PBE0@PBE run on 3C-gallium phosphide, (001) biaxial strain, ε_∥ = -2.25%, ε_⊥ = 0 finished: computed minimum direct band gap = 3.879 eV [measured: unstrained GaP (sphalerite, F-43m): smallest direct gap 2.9 eV]
AM05 run on SiSn (P63mc) finished: computed minimum direct band gap = 0.153 eV
GGA-PBE run on cubic boron phosphide finished: computed band gap = 1.31 eV [measured: band gap 2.0 eV (298 K)]
mBJ run on SiC (P3m1), at 7.5 GPa finished: conduction-band effective mass = 0.39 m_e [measured: SiC (alpha, wurtzite, P63mc) at ambient pressure: electron mass 0.6 m_e (300 K)]
PET-MAD-S 1.6 (machine-learned potential) run on magnesium zinc telluride MgZn₃Te₄ (I4̄2m) finished: formation enthalpy = -0.71 eV/atom
GGA-PBE run on yellow thallium(I) iodide finished: formation enthalpy = -0.75 eV/atom [measured: formation enthalpy -123.8 kJ/mol (298 K)]
PET-OMAD-S (machine-learned potential) run on Ta3V (Fm-3m) finished: cell volume per atom = 16.6 Å³/atom
GGA-PBE run on antifluorite Na2S (Fm-3m), at 8 GPa finished: cell volume per atom = 19.8 Å³/atom [measured: Na2S (Fm-3m) at ambient pressure: volume 23.39 Å³/atom (diffraction)]